DFT results

ordered SnS1.5Te0.5 (space group P3m1), neutral S_Sn (next to 6 S), supercell size: 24 atoms, reference: pure elements; LDA (remark: doubtful: it includes the strain energy of another functional's geometry); formation energy 2.68 eV
La3ScGa2Te9 (space group P31m); PBE+D3(BJ) (remark: doubtful); mean electron effective mass 0.33 m_e
KO3Br(11-20) surface (space group R3m), 9.1 Å thick layer; HSE06@PBE; calculated smallest direct gap 5.787 eV
K2MoCl6 (space group Fm-3m), (111) surface, 16.8 Å film; PBEsol (remark: doubtful); density of states within about 0.2 eV of the Fermi level 0.588 states/eV per atom; spin polarisation near the Fermi level 100 %
SnF2(001) surface (space group P4_12_12), 8.5 Å thick layer; PBEsol; electron affinity 2.08 eV
RuGeO4 (space group Cmmm); PBE (remark: doubtful: it includes the strain energy of another functional's geometry); formation energy -1.14 eV/atom
body-centered cubic Mo(001) surface, 9.5 Å thick layer; PET-OMAD-S (machine-learned potential); surface energy 3.54 J/m2; vs experiment: Mo (bcc, Im-3m): mean surface energy 2.2 J/m²
Ir2Al9 (space group P21/c), (001) surface, 8.7 Å film; RPBE; work function 4.25 eV
GaAl2Sb3(11-20) surface (space group P3m1), 4.4 Å thick layer; PET-OMAD-S (machine-learned potential); surface energy 0.52 J/m2
O3-type NaCrS2; PBE+U; largest spin moment on one atom 3.213 μB; vs experiment: ordered moment 3 μB (O3-type layered, rhombohedral, for Cr, quoted experimental value)
D023 ZrAl3 (space group I4/mmm), (100) surface, 4.0 Å film; PBE (remark: doubtful: it includes the strain energy of another functional's geometry); surface energy 1.69 J/m2
WSn2 (space group P6_222); PBE; formation energy 0.52 eV/atom
InAl2As2P (space group P3m1); PBEsol; volume 23.7 Å³/atom
α-CsHF2 (space group I4/mcm), Cl_F, 1-in-16 replacement; PBEsol0; calculated widest gap near the Fermi level 7.898 eV; calculated gap between filled and empty levels 7.898 eV
Fe3Ni2(0001) surface (space group R-3m), 12.1 Å thick layer; PBEsol; mean distance to the nearest neighbour 2.344 Å; distance between the film's outermost nuclei 11.01 Å; shortest distance between two atoms 2.295 Å
rock-salt CaSe(001) surface, 11.9 Å thick layer; PBE; ionization energy 4.82 eV
MgCr2O4 (space group I4_1/amd), Sb_Mg, 1-in-4 replacement; PBEsol; calculated widest gap near the Fermi level 0.735 eV; calculated gap between filled and empty levels 0.000 eV; vs experiment: MgCr2O4 (Fd-3m): optical gap 1.95 eV (nanostructure, diffuse reflectance)
AlBSb2 (space group P3m1); PBEsol; density of states within about 0.4 eV of the Fermi level 0.129 states/eV per atom
AgAl (space group P2/m), (100) surface, 13.5 Å film; PBE; surface energy 0.87 J/m2
GaAl2As3 (space group I-4m2), (100) surface, 10.0 Å film; HSE06@PBE; electron affinity 4.21 eV
IrAl5Cu (space group P-6m2), Au substituting for Al (site 6 of 6), 10% Au; PW91; density of states within about 0.4 eV of the Fermi level 0.409 states/eV per atom
wurtzite AlP (space group P63mc), (11-20) surface, 7.7 Å film; PBEsol; electron affinity 4.08 eV
ordered Ga0.25Al0.75N (space group P-43m), O_N, 1-in-16 replacement; PBEsol; calculated widest gap near the Fermi level 2.918 eV; calculated gap between filled and empty levels 0.000 eV; vs experiment: Ga0.25Al0.75N (alloy, P63mc): band gap 5.2 eV (film, doped, 295 K, photoluminescence)
ordered Si0.5Sn0.25Ge0.25 (space group Cm); PBE (remark: doubtful: it includes the strain energy of another functional's geometry); energy of mixing from SiSn and SiGe in the P63mc structure 14.93 meV/atom
CoNi2Si6(100) surface (space group I4/mmm), 3.8 Å thick layer; PBE; density of states within about 0.2 eV of the Fermi level 0.444 states/eV per atom
α-ScHO2 (space group Pnma), (010) surface, 8.1 Å film; PBE; distance between the film's outermost nuclei 6.712 Å; shortest distance between two atoms 0.993 Å
Al2InB3Sb5As (space group P1); AM05 (remark: doubtful: it includes the strain energy of another functional's geometry); energy of mixing from Al2InB3Sb6 and Al2InB3As6 in the Cm structure -38.63 meV/atom
InGa5PSb5 (space group Pmm2); PBEsol; formation energy -0.11 eV/atom
SiGe2 (space group P3m1), neutral Ge vacancy (site 6 of 8), 36-atom cell; GFN1-xTB (tight binding); calculated gap between filled and empty levels 0.000 eV
LiAl (space group R-3m), neutral Va_Al, (111)-oriented, in-plane biaxial strain of +2%, supercell size 32 atoms; PBEsol; mean outward shift of the defect site's first shell of neighbours -0.218 Å; largest shift of a host atom 0.528 Å
MgCdZn2O4 (space group Pm); PBE; lattice constant a 4.728 Å; lattice constant b 3.341 Å; lattice constant c 6.741 Å; β of the conventional cell 90.03 °
anatase-type ZrO2 (space group I41/amd); rigid-ion Morse (force field); bulk modulus 201 GPa; vs experiment: ZrO2 (ZrO2 type, 7-coordinated, P21/c): bulk modulus 210 GPa